1. Sr3GeSe4 in Pm-3m: PET-MAD-S 1.6 (machine-learned potential) shear modulus (Hill average) 30.74 GPa, Young's modulus (Hill average) 76.04 GPa, elastic constant C11 113.3 GPa, elastic constant C12 15.62 GPa, elastic constant C44 22.34 GPa, Poisson's ratio (Hill average) 0.237
2. hexagonal ScTi6Ta in P-6m2: PET-OMAD-S (machine-learned potential) shear modulus (Hill average) 36.09 GPa, Young's modulus (Hill average) 97.57 GPa, elastic constant C11 155.3 GPa, elastic constant C12 92.42 GPa, elastic constant C13 73.46 GPa, elastic constant C33 200.4 GPa
3. B1 InN: MACE-MPA-0 (machine-learned potential) shear modulus (Hill average) 93.68 GPa, Young's modulus (Hill average) 237.3 GPa, elastic constant C11 273.1 GPa, elastic constant C12 117.8 GPa, elastic constant C44 106.2 GPa
4. half-Heusler YNiBi in F-43m: PW91 shear modulus (Hill average) 48.67 GPa, Young's modulus (Hill average) 121.6 GPa, elastic constant C11 163.0 GPa, elastic constant C12 39.88 GPa, elastic constant C44 41.56 GPa
5. rhombohedral ScLa2InO6 in R3: MACE-MPA-0 (machine-learned potential) shear modulus (Hill average) 54.32 GPa, Young's modulus (Hill average) 137.7 GPa, elastic constant C11 239.9 GPa, elastic constant C12 117.6 GPa, elastic constant C13 56.75 GPa, elastic constant C33 89.33 GPa
6. trigonal Cu2InGaO4 in P-3m1: PBE shear modulus (Hill average) 41.71 GPa, Young's modulus (Hill average) 113.1 GPa, elastic constant C11 170.6 GPa, elastic constant C12 78.73 GPa, elastic constant C13 95.54 GPa
7. ScIn2GaO6 in R3: SevenNet-l3i5 (machine-learned potential) shear modulus (Hill average) 65.48 GPa, Young's modulus (Hill average) 173.5 GPa, elastic constant C11 278.8 GPa, elastic constant C12 142.7 GPa, elastic constant C13 108.3 GPa, elastic constant C33 226.0 GPa
8. rhombohedral InGaAsSb in R3m: PBE (remark: doubtful) shear modulus (Hill average) 26.06 GPa, Young's modulus (Hill average) 65.87 GPa, elastic constant C11 85.50 GPa, elastic constant C12 30.51 GPa, elastic constant C13 22.93 GPa, elastic constant C33 94.25 GPa
9. half-Heusler LiAlGe: MACE-MPA-0 (machine-learned potential) shear modulus (Hill average) 32.91 GPa, Young's modulus (Hill average) 82.87 GPa, elastic constant C11 98.87 GPa, elastic constant C12 36.51 GPa, elastic constant C44 34.12 GPa, Poisson's ratio (Hill average) 0.259
10. monoclinic ordered SrI0.25Cl1.75 in Pm: PET-OMat-S (machine-learned potential) shear modulus (Hill average) 10.67 GPa, Young's modulus (Hill average) 27.86 GPa, Poisson's ratio (Hill average) 0.305, longitudinal speed of sound in a polycrystal 3.267 km/s, transverse speed of sound in a polycrystal 1.730 km/s, elastic Debye temperature 189.2 K
11. cubic RbGeBr3 in Pm-3m, in the unit cell of RbSnBr3: PBE shear modulus (Hill average) 7.31 GPa, Young's modulus (Hill average) 17.62 GPa, elastic constant C11 20.95 GPa, elastic constant C12 4.49 GPa, elastic constant C44 6.75 GPa
12. monoclinic Zn6GaAl3O12 in Cm: MACE-MPA-0 (machine-learned potential) shear modulus (Hill average) 53.06 GPa, Young's modulus (Hill average) 143.6 GPa
13. hexagonal RuCo2Ni in P-6m2: PET-OMat-S (machine-learned potential) shear modulus (Hill average) 100.9 GPa, Young's modulus (Hill average) 258.4 GPa, elastic constant C11 347.0 GPa, elastic constant C12 135.7 GPa, elastic constant C13 114.4 GPa, elastic constant C33 340.1 GPa
14. cubic ordered AlAs0.25P0.75 in P-43m: PBE shear modulus (Hill average) 45.21 GPa, Young's modulus (Hill average) 113.8 GPa, elastic constant C11 120.0 GPa, elastic constant C12 58.02 GPa, elastic constant C44 58.25 GPa
15. cubic SrTiO3: r²SCAN shear modulus (Hill average) 122.3 GPa, Young's modulus (Hill average) 302.0 GPa, elastic constant C11 352.8 GPa, elastic constant C12 107.8 GPa, elastic constant C44 122.2 GPa [measured: shear modulus = 117 GPa (cubic perovskite), Young's modulus = 285 GPa, C11 = 318.1 GPa (single crystal, 293 K, ultrasonic), C12 = 102.5 GPa (cubic, single crystal), C44 = 124 GPa (cubic perovskite, 298 K)]
16. TiCrC2 in P4/mmm: LDA (remark: not the ground state; doubtful) shear modulus (Hill average) 203.9 GPa, Young's modulus (Hill average) 504.5 GPa, elastic constant C11 561.7 GPa, elastic constant C12 248.4 GPa, elastic constant C13 146.7 GPa, elastic constant C33 671.5 GPa
17. trigonal CdHgSSe in P3m1: LDA shear modulus (Hill average) 13.30 GPa, Young's modulus (Hill average) 37.53 GPa, elastic constant C11 88.61 GPa, elastic constant C12 65.32 GPa, elastic constant C13 56.04 GPa, elastic constant C33 98.95 GPa
18. tetragonal Hg3S2Te in I-4m2, in the unit cell of Cd3S2Te: WC shear modulus (Hill average) 10.73 GPa, Young's modulus (Hill average) 30.44 GPa, elastic constant C11 86.65 GPa, elastic constant C33 66.67 GPa, elastic constant C44 14.65 GPa, transverse speed of sound in a polycrystal 1.167 km/s
19. rhombohedral La2NP in R-3m: PET-OMAD-S (machine-learned potential) shear modulus (Hill average) 27.70 GPa, Young's modulus (Hill average) 75.31 GPa, elastic constant C11 117.4 GPa, elastic constant C12 83.91 GPa, elastic constant C13 70.36 GPa, elastic constant C33 120.4 GPa
20. Hf5CN4 in R-3m: PET-OMAD-S (machine-learned potential) shear modulus (Hill average) 163.3 GPa, Young's modulus (Hill average) 404.6 GPa, elastic constant C11 464.4 GPa, elastic constant C12 137.7 GPa, elastic constant C13 173.7 GPa, elastic constant C33 424.3 GPa
21. monoclinic WCr3O8 in Pm: MACE-MPA-0 (machine-learned potential) shear modulus (Hill average) 58.05 GPa, Young's modulus (Hill average) 148.8 GPa
22. trigonal Cu2GaAlO4 in P-3m1: r²SCAN shear modulus (Hill average) 76.28 GPa, Young's modulus (Hill average) 200.7 GPa, elastic constant C11 286.0 GPa, elastic constant C12 88.26 GPa, elastic constant C13 100.4 GPa
23. orthorhombic Sc6InN7 in Immm: PET-MAD-S 1.6 (machine-learned potential) shear modulus (Hill average) 150.5 GPa, Young's modulus (Hill average) 359.1 GPa
24. HgCd2SeTe2 in Imm2: PET-MAD-S 1.6+D3(BJ) (machine-learned potential) shear modulus (Hill average) 10.92 GPa, Young's modulus (Hill average) 30.20 GPa, Poisson's ratio (Hill average) 0.383, longitudinal speed of sound in a polycrystal 2.986 km/s, transverse speed of sound in a polycrystal 1.302 km/s, elastic Debye temperature 137.0 K
25. rhombohedral MnBO3 in R-3: MACE-MPA-0 (machine-learned potential) shear modulus (Hill average) 63.84 GPa, Young's modulus (Hill average) 164.7 GPa
26. tetragonal Pb3SnSTe3 in P4/mmm: SevenNet-l3i5 (machine-learned potential) shear modulus (Hill average) 20.43 GPa, Young's modulus (Hill average) 52.15 GPa, elastic constant C11 64.66 GPa, elastic constant C12 40.76 GPa, elastic constant C13 9.50 GPa, elastic constant C33 101.1 GPa
27. trigonal SbAlNAs in P3m1: PET-OMat-S (machine-learned potential) shear modulus (Hill average) 14.53 GPa, Young's modulus (Hill average) 40.55 GPa, elastic constant C11 105.0 GPa, elastic constant C12 73.40 GPa, elastic constant C13 38.89 GPa, elastic constant C33 85.92 GPa
28. orthorhombic MgAl3 in Cmmm: PET-OMat-S (machine-learned potential) shear modulus (Hill average) 27.42 GPa, Young's modulus (Hill average) 71.05 GPa, Poisson's ratio (Hill average) 0.295, longitudinal speed of sound in a polycrystal 6.203 km/s, transverse speed of sound in a polycrystal 3.342 km/s, elastic Debye temperature 425.4 K
29. trigonal InAl2Sb3 in P3m1: LDA shear modulus (Hill average) 26.90 GPa, Young's modulus (Hill average) 68.94 GPa, elastic constant C11 93.22 GPa, elastic constant C12 34.74 GPa, elastic constant C13 29.45 GPa
30. orthorhombic W3NbGeSi7 in Imm2: SevenNet-0 (machine-learned potential) shear modulus (Hill average) 57.15 GPa, Young's modulus (Hill average) 155.9 GPa
31. hexagonal Na6SbBi in P-6m2: LDA shear modulus (Hill average) 12.26 GPa, Young's modulus (Hill average) 30.43 GPa, elastic constant C11 41.07 GPa, elastic constant C12 15.62 GPa, elastic constant C13 3.92 GPa, elastic constant C33 47.36 GPa
32. Cs2NaGaCl6 in P4/mmm: PET-OMat-S (machine-learned potential) shear modulus (Hill average) 9.83 GPa, Young's modulus (Hill average) 24.58 GPa, elastic constant C11 40.63 GPa, elastic constant C12 10.89 GPa, elastic constant C13 7.32 GPa, elastic constant C33 22.46 GPa